Within PBE0@PBE, a two-dimensional (2D) nanosheet of BiSbSe3 is found to have a computed smallest direct gap of 1.880 eV. Rb2ZnSeSO6 (space group R-3m) was studied in GGA-PBEsol, where its E_f equals -1.50 eV per atom. w-BN (space group P6_3mc) was studied in mBJ, where its computed smallest direct gap equals 9.603 eV. In experiments on BN (hexagonal (h-BN), P63/mmc), the smallest direct gap is 6.4 eV (film, 300 K, photocurrent spectroscopy). Al5PAs4 (space group R3m) was studied in GGA-PBEsol, where its bulk elastic modulus equals 75 GPa. LuTl3 (space group Pm-3m) (same cell size and shape as LaTl3) was studied in r2SCAN meta-GGA (remark: doubtful), where its electronic DOS in a window of about ±0.2 eV centered on the Fermi energy equals 0.560 states/eV per atom. Within HSEsol, Sc2InGaO6 (space group P-6m2) (at 6 gigapascals) is found to have a computed smallest direct gap of 4.401 eV. SnGe3 (space group P-3m1) (+1.6% biaxial strain parallel to (0001), zero out-of-plane strain) was studied in GFN1-xTB (tight binding) (remark: without LO-TO splitting), where its maximum zone-center phonon frequency (no LO-TO splitting) equals 228 cm⁻¹. Within r2SCAN meta-GGA, KLiNb2O6 (space group C2) (ε_biax = +1.6% in the (001) plane) is found to have a lattice parameter a of 5.349 Å, a b-axis lattice constant of 9.777 Å, a cell length c of 5.468 Å, a density of 3.810 g/cm3, a nearest-neighbor distance averaged over all atoms of 2.023 Å and a shortest bond length from Nb to its first coordination sphere of 1.928 Å.